According to PBEsol, the cubic RhAsS(110) surface (P2<sub>1</sub>3, cubic) (thickness t = 8.1 Å) (remark: doubtful) has an E<sub>vac</sub> − E<sub>F</sub> of 4.5 eV.
According to HSE06, Ba2GeO4 (Ama2) has a formation energy per atom of -2.6 eV per atom.
At the PBEsol level, neutral O in an interstitial position in orthorhombic Ru<sub>5</sub>CuAl<sub>6</sub> (Immm, orthorhombic) (supercell size: 24 atoms) shows a mean density of states in a window of roughly ±0.4 eV centred on E<sub>F</sub> of 0.486 states/eV per atom.
According to PBEsol, orthorhombic CaIr<sub>2</sub>B<sub>2</sub> (Fddd, orthorhombic) has a formation energy per atom of -0.7 eV per atom.
According to r²SCAN, the tetragonal CoB(110) surface (I4<sub>1</sub>/amd, tetragonal) (thickness t = 6.2 Å) has a mean density of states in a window of roughly ±0.2 eV centred on E<sub>F</sub> of 0.621 states/eV per atom.
At the HSE06+SOC level, a neutral B vacancy (3-fold site) in rhombohedral K<sub>3</sub>B<sub>6</sub>O<sub>10</sub>Cl (R3m, rhombohedral) (supercell size: 60 atoms) shows a theoretical HOMO-LUMO gap of 2.658 eV, a total magnetic moment per cell of 1 μB, a largest single-site spin moment (m<sub>max</sub>) of 0.728 μB and a maximum on-site orbital magnetic moment (absolute value) of 0.010 μB.
At the r2SCAN+SOC level, Ag incorporated on the Au sublattice (next to 6 Bi and 2 Cu) in trigonal Au<sub>2</sub>Cu<sub>4</sub>Sn<sub>3</sub>Bi<sub>3</sub> (P3m1, trigonal) (1/6 substitution) shows a mean density of states in a window of roughly ±0.4 eV centred on E<sub>F</sub> of 0.389 states/eV per atom.
At the HSE06 level, K4Ba4Hg4BiSb3 (P-43m) shows a volume of 37 Å3/atom.
At the r2SCAN+rVV10 level, a neutral Na vacancy (site 1 of 2) in rhombohedral Na<sub>2</sub>PbMnBr<sub>6</sub> (R3, rhombohedral) (supercell size: 30 atoms) shows a total magnetic moment per cell of 14 μB and a largest single-site spin moment (m<sub>max</sub>) of 4.572 μB.
According to r2SCAN+rVV10, the (110) surface of MgScNiCu (F-43m) (4.4 Å film) has a theoretical energy band gap of 0.0 eV.
At the SevenNet-0 (machine-learned potential) level, tetragonal FeCo<sub>4</sub>Al<sub>5</sub> (P4/mmm, tetragonal) shows a modulus of rigidity (Hill average) of 81.65 GPa, a Young's modulus (Voigt–Reuss–Hill average) of 214.0 GPa, a second-order elastic constant C<sub>11</sub> of 253.9 GPa, a second-order elastic constant C<sub>12</sub> of 156.5 GPa, a second-order elastic constant C<sub>13</sub> of 153.3 GPa and a second-order elastic constant C<sub>33</sub> of 260.4 GPa.
At the r²SCAN level, a (010) surface slab of TiRh<sub>2</sub> (around 12 angstroms thick, outermost titanium swapped out for manganese) shows an E<sub>vac</sub> − E<sub>F</sub> of 4.8 eV.
At the MACE-MPA-0 (machine-learned potential) level, monoclinic Ta<sub>2</sub>MnFe<sub>7</sub>Cd<sub>2</sub> (Pm, monoclinic) shows a modulus of rigidity (Hill average) of 76.45 GPa, a Young's modulus (Voigt–Reuss–Hill average) of 201.0 GPa, a frequency of the highest optical mode at Γ in the computed cell of 261.8 cm^-1, a ΔE<sub>mix</sub> vs. F-43m TaFe<sub>4</sub>Cd and F-43m TaMn<sub>4</sub>Cd of 15.30 meV atom⁻¹, a Poisson's ratio ν<sub>H</sub> in the Hill approximation of 0.315 and a v<sub>L</sub> (polycrystal) of 5.191 km s⁻¹.
At the PBEsol level, the trigonal Ru<sub>2</sub>RhCo<sub>3</sub>(11-20) surface (P3m1, trigonal) (thickness t = 7.9 Å) shows a mean density of states in a window of roughly ±0.2 eV centred on E<sub>F</sub> of 1.323 states/eV per atom, a spin polarization ratio near the Fermi energy of -27.29 % and a largest single-site spin moment (m<sub>max</sub>) of 1.945 μB.
According to MVS, the (111) surface of VRh3 (Pm-3m) (8.7 Å film) has a mean density of states in a window of roughly ±0.2 eV centred on E<sub>F</sub> of 1.136 states/eV per atom.
At the PBEsol level, the (010) surface of Ba5Ca (Amm2) (8.5 Å film) (remark: doubtful: the cells may differ in a second way, such as a distortion that only some of them made, so their differences needn't come from the stated change) shows a surface energy of 0.4 J/m^2.
At the r²SCAN level, Pt2Te3 (R-3m) shows an a-axis length of 4.017 angstrom and a c lattice constant of 53.52 angstrom. Measurements on it find a = 4.003, c = 50.89 Å (diffraction).
At the PBEsol+DMFT level, Sr3CaFe4O12 (P4/mmm) shows a long-time d-shell moment in the paramagnet (maximum over sites) of 3.683 μB and a max. instantaneous d moment of 3.852 μB.
According to SCAN, a neutral Al-on-Ga antisite defect in monoclinic Li<sub>3</sub>AlGa<sub>2</sub>O<sub>6</sub> (C2/m, monoclinic) (relative to the pure elements, supercell of 36 atoms) (remark: doubtful: it includes the strain energy of another functional's geometry) has an energy of formation of -3.2 eV.
At the LDA level, P incorporated on the Si sublattice (site 1 of 3) in trigonal GeSi<sub>5</sub>C<sub>5</sub>Sn (P3, trigonal) (1/15 substitution) (remark: doubtful: it includes the strain energy of another functional's geometry) shows a substitution energy E<sub>sub</sub> of 1.6 eV.
According to HSE06, a neutral Zn vacancy (site 1 of 3) in monoclinic Mg<sub>3</sub>CdZn<sub>3</sub>O<sub>7</sub> (Cm, monoclinic) (relative to the pure elements, supercell of 28 atoms) (remark: doubtful: it includes the strain energy of another functional's geometry) has an energy of formation of 6.9 eV.
At the r2SCAN0 level, rhombohedral ordered Sc<sub>2</sub>Si<sub>0.5</sub>Ge<sub>1.5</sub>O<sub>7</sub> (R-3m, rhombohedral) shows a theoretical energy band gap of 6.6 eV.
According to r²SCAN, Ge substituting for Al in Sc6Al2CN (I4/mmm) (1 in 6) has an a-axis length of 6.280 angstrom, a c lattice constant of 8.881 angstrom, an avg. dopant–NN distance (12 neighbors) of 3.136 angstrom and a volume change per atom of -0.752 %.
At the HSE06 level, W incorporated on the vanadium sublattice (site 1 of 3) in trigonal V<sub>5</sub>Mo (P-3m1, trigonal) (1/30 substitution) (remark: doubtful: it relaxed to a cell whose proportions differ from the given one's by over 8%) shows a mean density of states in a window of roughly ±0.4 eV centred on E<sub>F</sub> of 0.871 states/eV per atom.
According to r2SCAN+SOC, monoclinic Mg<sub>2</sub>Zr<sub>4</sub>In<sub>9</sub>Pb (Cm, monoclinic) (dopants close together) has a mean density of states in a window of roughly ±0.4 eV centred on E<sub>F</sub> of 0.455 states/eV per atom.
According to r2SCAN+D3(BJ), a freestanding sheet of monoclinic MgSc<sub>2</sub>Br<sub>6</sub> (C2/m, monoclinic) (3L) has an E<sub>vac</sub> − E<sub>F</sub> of 3.6 eV.
At the PBEsol level, Bi incorporated on the Se sublattice in a sheet of Th<sub>2</sub>S<sub>2</sub>SeH<sub>2</sub> (1/4 substitution) shows an E<sub>vac</sub> − E<sub>F</sub> of 6.6 eV.
According to WC, a neutral Nb vacancy in orthorhombic ordered Ta<sub>0.5</sub>Nb<sub>0.5</sub>W (Pmmm, orthorhombic) (supercell size: 32 atoms) has a mean density of states in a window of roughly ±0.4 eV centred on E<sub>F</sub> of 0.739 states/eV per atom.
At the PBEsol level, the orthorhombic Ga<sub>3</sub>AlBAs<sub>5</sub>(100) surface (Imm2, orthorhombic) (thickness t = 3.8 Å) shows an IP of 5.0 eV.
At the MACE-MPA-0 (machine-learned potential) level, monoclinic FeAg<sub>4</sub>Pd<sub>2</sub>Cu<sub>2</sub> (Cm, monoclinic) shows a formation energy per atom of 0.1 eV per atom.
At the SG4 level, In incorporated on the Al sublattice (site 1 of 2) in orthorhombic ordered W<sub>1.5</sub>Mo<sub>1.5</sub>Al (Pmm2, orthorhombic) (1/8 substitution) shows a mean density of states in a window of roughly ±0.4 eV centred on E<sub>F</sub> of 0.425 states/eV per atom.
According to PBEsol, a neutral La vacancy (14-fold site) in La3Cu4P4 (Immm) (33-atom cell) has a mean density of states in a window of roughly ±0.4 eV centred on E<sub>F</sub> of 0.339 states/eV per atom.